compound & space group & case & theory & volume per atom [Å3/atom] & lab value \\
\hline
Zr2MoPd & P4/mmm & - & DFT-r2SCAN & 19 & - \\
CsRbSn2O3 & R-3m & at 4.5 GPa & r2SCAN+rVV10 & 21 & - \\
Y6InBiC2 & Fm-3m & - & DFT-PBEsol & 23 & - \\
NaRhSe2 & R3m & - & DFT-PBEsol & 20 & - \\
Ta2Mo3 & Fmmm & - & HSEsol & 16 & - \\
B2 iron monosilicide & - & -1% biaxial strain in the (110) plane & DFT-r2SCAN & 10 & - \\
platinum monoboride & P63/mmc & - & DFT (LDA) & 11 & volume = 9.91 Å³/atom (diffraction) \\
rock-salt calcium telluride & - & - & DFT-r2SCAN & 33 & volume = 31.93 Å³/atom (diffraction) \\